## Ag5CuF8 [Cm, #8]
r²SCAN+U results
nearest-neighbour Cu–F distance: 1.91 Å
nearest-neighbour Ag–F distance: 2.12 Å

## CrSnO4 [P21/c, #14]
r²SCAN+U results
effective mass of electrons: 2.00 mₑ

## LiCaUBr6 [P-31c, #163]
r²SCAN+U shifted to the HSE06 gap results
direct absorption onset at α = 1 μm⁻¹: 3.18 eV
computed onset–gap separation (E_onset − E_gap): 0.01 eV
direct absorption onset at α = 10 μm⁻¹: 3.51 eV
direct-transition absorption coefficient α(589 nm): 0.00 per μm
photovoltaic efficiency limit of a 0.5 μm film from direct optical transitions: 2.7 %

## RbLa(NH2)4 [C2/c]
r²SCAN results
E_hull: 0.0 meV/atom
E_coh: 3.61 eV per atom
mass density: 2.67 g/cc

## YbRhB4 [Pbam, #55]
r²SCAN results
average Bader charge of Yb: 1.55 e
average Bader charge of Rh: -0.10 e
average Bader charge of B: -0.36 e

## FePt [C2/m]
r²SCAN results
Fe 3d contribution to N(E_F) in states per eV per Fe atom: 0.78
Pt 5d contribution to N(E_F) in states per eV per Pt atom: 0.29

## BaTiO3 [P21/m]
r²SCAN results
electron DOS effective mass: 4.6 mₑ
effective density of states for electrons at room temperature: 2.5e+20 cm^-3
E_CB2 − E_CB1: 0.22 eV
hole mass: 2.2 mₑ
valence-band density-of-states effective mass: 4.1 mₑ
valence band effective density of states N_v at room temperature: 2.1e+20 cm^-3

## La2Pd7Al12 [P-6, #174]
r²SCAN results
imaginary part of the interband dielectric function at 0.5 eV: 71
imaginary part of the interband dielectric function at 0.75 eV: 49
imaginary part of the interband dielectric function at 1 eV: 40
imaginary part of the interband dielectric function at 1.25 eV: 26
imaginary part of the interband dielectric function at 1.5 eV: 22
imaginary part of the interband dielectric function at 2 eV: 19

## Ir2Al9 [P21/c]
r²SCAN results
average volume per atom: 16.1 Å3/atom
lab value: volume = 16.23 Å³/atom (diffraction)

## MgBr2·4H2O [P21/c, #14]
r²SCAN+rVV10 results
effective mass of electrons at an angle of 9° to the crystallographic c axis: 0.37 mₑ
m_e* at 9° from the (100) plane normal: 0.38 mₑ
electron effective mass along [010]: 0.43 mₑ

## Ba3Rh6PtB2 [R-3m, #166]
r²SCAN results
resistivity–mean free path product along the worst axis: 21.4 ×10⁻¹⁶ Ω m²

## CsCe2Br7 [Pnma]
r²SCAN+U shifted to the HSE06 gap results
refractive index n (λ → ∞): 1.74
high-frequency dielectric constant: 3.02
index of refraction n for 589 nm light: 1.76
long-wavelength birefringence: 0.031
refractive-index anisotropy at 589 nm: 0.034
reciprocal dispersive power: 42

## LiMnTeO6 [P312, #149]
r²SCAN results
saturation magnetization: 0.24 T
spin polarization at the Fermi level: 100 %

## Tl2Pt2O7 pyrochlore
r²SCAN shifted to the HSE06 gap results
refractive index n (λ → ∞): 2.75
high-frequency dielectric constant: 7.55
index of refraction n for 589 nm light: 2.97
direct absorption onset at α = 1 μm⁻¹: 3.01 eV
computed onset–gap separation (E_onset − E_gap): 1.08 eV
direct absorption onset at α = 10 μm⁻¹: 3.41 eV

## KAs4O6Br [P6/mmm, #191]
r²SCAN+rVV10 results
n(K 3p) per atom summed over filled states: 6.0
normalized first moment of the occupied K 3p projected density of states about the VBM: -12.05 eV
n(As 4s) per atom summed over filled states: 1.4
normalized first moment of the occupied As 4s projected density of states about the VBM: -7.42 eV
n(As 4p) per atom summed over filled states: 1.7
normalized first moment of the occupied As 4p projected density of states about the VBM: -4.46 eV

## La2RuGe3 [Fmmm, #69]
r²SCAN results
unscreened free-carrier plasma energy ħω_p: 2.41 eV
minimum Drude plasma frequency over polarization directions: 2.09 eV
lowest plasmon excitation energy: 13.52 eV
total solar absorptance of an opaque surface: 50 %
daylight transmittance of a 10 nm film: 27 %
width of the hyperbolic frequency range: 0.00 eV